Calculated properties

With r2SCAN, we obtain for a Ge dopant on a C site (Ge_C) (4-fold site) in Al2Zr2Si2C5 (space group R-3m, #166) (1-in-15 replacement) an a-axis lattice constant of 3.318 Å, a c lattice constant of 41.77 Å, a mean dopant–neighbour distance over the 4 closest atoms of 2.282 Å and a relative change in mean atomic volume of 5.211 %. Calculations on a (11-20) slab of InB3N4 (space group P3m1, #156) (d_slab = 4.1 Å) with HSE06 yield a surface energy of 0.1 J m⁻². Calculations on Ga5Co2Sr (space group Immm, #71) with PBEsol (remark: without LO-TO splitting) yield a highest-frequency Γ mode without LO–TO splitting of 335 1/cm. With PBEsol, we obtain for a (100) slab of PdRhFe (space group P4/nmm, #129) (d_slab = 4.0 Å) a density of electronic states g(E) within roughly 0.2 eV on either side of the Fermi level of 1.352 states/eV per atom, a DOS spin polarization near E_F of -16.86 % and a largest local magnetic moment (spin contribution) of 3.120 Bohr magnetons. With HSE06, we obtain for an Ag dopant on a Hg site (Ag_Hg) in SnHgCu2S2Te2 (space group Fmm2, #42) (1-in-4 replacement) a ΔE_sub of 0.3 eV. With mBEEF, we obtain for a (100) slab of IrTa (space group I4_1/amd, #141) (d_slab = 9.7 Å) a workfunction of 4.6 eV. Calculations on P substituting for O (next to 3 Al and 1 Mg) in Mg2GaAl3O8 (space group R3m) (1 in 32) with r²SCAN+rVV10 yield a ΔE_sub of 9.4 eV. With r2SCAN, we obtain for a neutral Al interstitial (Al_i) in Al2Ni2Y (space group I4/mmm, #139) (30-atom supercell) a max. displacement of host atoms of 0.566 Å. Calculations on ScY2Mg (space group P4mm, #99) with PET-OMat-S (machine-learned potential) yield a lowest ω_opt(Γ) (< 0 if imaginary) of 96.70 1/cm. With LDA, we obtain for a two-dimensional (2D) nanosheet of YFBr2 (space group P6_3/mmc, #194) (N = 2 layers) a conduction band minimum below the vacuum level of 3.9 eV. Calculations on neutral Hf on the Ag site (Hf_Ag) in Sn3AgHf5 (space group P6_3/mcm, #193) (36-atom supercell) with r²SCAN-L yield a density of electronic states g(E) within roughly 0.4 eV on either side of the Fermi level of 0.709 states/eV per atom. With PET-MAD-S 1.6 (machine-learned potential), we obtain for BiAu (space group Fddd, #70) a V/N of 25 Å³ per atom. With HSE06, we obtain for a (100) slab of SrCl4 (space group P-1, #2) (d_slab = 5.1 Å) a calculated bandgap energy of 4.5 eV. Calculations on ReNa2RbO4 (space group I-4, #82) with LDA yield a V/N of 16 Å³ per atom. With r2SCAN, we obtain for an Al dopant on a Cd site (Al_Cd) in Zn2Hg2CdS5 (space group R3m, #160) (1-in-4 replacement) a ΔE_sub of -0.5 eV. With HSE06, we obtain for a (101) slab of Ru2CsAs2 (space group I4/mmm, #139) (d_slab = 7.7 Å) (remark: doubtful: it includes the strain energy of another functional's geometry) a surface energy of 1.0 J m⁻². With LDA, we obtain for Ta3CaBa4O12 (space group Im-3m, #229) a density of electronic states g(E) within roughly 0.4 eV on either side of the Fermi level of 0.241 states/eV per atom. With PBEsol, we obtain for ZnMg5O6 (space group P-3m1, #164) a calculated widest DOS gap near the Fermi level E_F of 3.442 eV and a calculated HOMO-LUMO gap of 3.442 eV. Calculations on a Te dopant on an As site (Te_As) in SbAs2Se6 (space group C2/c, #15) (1-in-8 replacement) with LDA yield a density of electronic states g(E) within roughly 0.4 eV on either side of the Fermi level of 0.282 states/eV per atom. Calculations on a B dopant on a C site (B_C) (site 2 of 4) in NaTCM (NaC4N3) (space group P-1, #2) (dopant: B, 3.12%) with WC yield a total spin magnetic moment of the cell of 1 Bohr magnetons and a largest local magnetic moment (spin contribution) of 0.386 Bohr magnetons. Calculations on Sb substituting for Pb (site 3 of 3) in Pb3Hf2SnO9 (space group P3m1) (1 in 9) with r2SCAN yield a calculated widest DOS gap near the Fermi level E_F of 3.476 eV and a calculated HOMO-LUMO gap of 0.000 eV. Calculations on the (001) surface of LaAu (space group Pnma) (5.9 Å film) with r2SCAN yield a surface energy of 1.0 J m⁻². With PBEsol, we obtain for an Y dopant on a Sr site (Y_Sr) in AlSr2BaO4F (space group I4/mcm, #140) (1-in-8 replacement) (remark: doubtful: the moment doesn't fit the electron count, so bands are partly filled on this k-mesh) a total spin magnetic moment of the cell of 0.651 Bohr magnetons and a largest local magnetic moment (spin contribution) of 0.125 Bohr magnetons. With HISS, we obtain for a (110) slab of Sn3In8 (space group C2/m, #12) (d_slab = 8.7 Å) (remark: doubtful: it includes the strain energy of another functional's geometry) a surface energy of 0.3 J m⁻². With r2SCAN, we obtain for a (11-20) slab of ordered Mg0.5Hg0.5S (space group R-3m, #166) (d_slab = 7.9 Å) an ionization energy of 6.3 eV. Calculations on a sheet of InAlSe3 with r2SCAN (remark: doubtful) yield an ionization energy of 6.5 eV. Calculations on TaNaN2 (space group I-42d, #122) with DD-RSH-CAM yield a calculated widest DOS gap near the Fermi level E_F of 4.354 eV and a calculated HOMO-LUMO gap of 4.354 eV. Calculations on a (010) slab of Sn4CuNiCa2 (space group Amm2, #38) (d_slab = 8.7 Å) with PBEsol yield a workfunction of 3.8 eV. Calculations on a (10-10) slab of AlPt2Y3Mg3 (space group P-62m, #189) (d_slab = 6.4 Å) with mBEEF (remark: doubtful) yield a density of electronic states g(E) within roughly 0.2 eV on either side of the Fermi level of 0.689 states/eV per atom. Experimentally, RhNb (P4/mmm) has a volume of 15.38 Å³/atom (diffraction). Calculations on RhNb (space group P2_1/m, #11) with r2SCAN yield a V/N of 16 Å³ per atom. Calculations on a Cd dopant on a Cr site (Cd_Cr) in Cr4MnMgSe8 (space group I-4m2, #119) (1-in-8 replacement) with PBEsol yield a total spin magnetic moment of the cell of 30 Bohr magnetons and a largest local magnetic moment (spin contribution) of 4.043 Bohr magnetons. Calculations on neutral B on the P site (B_P) (site 2 of 6) in GaB5P6 (space group Cm, #8) (24-atom supercell) with HSE06 yield a calculated widest DOS gap near the Fermi level E_F of 0.515 eV and a calculated HOMO-LUMO gap of 0.000 eV.